[rVV10] Fe3Si (Fm-3m): magnetic moment = 1.19 μB/atom [observed: saturation moment per atom = 1.2 μB (saturation magnetization)]